Ag3In(IO3)6 (P-1): theory against experiment

Volume. Calculations give 15.66 Å³/atom with DFT (r2SCAN). In the lab it is 15.72 Å³/atom (296 K, diffraction).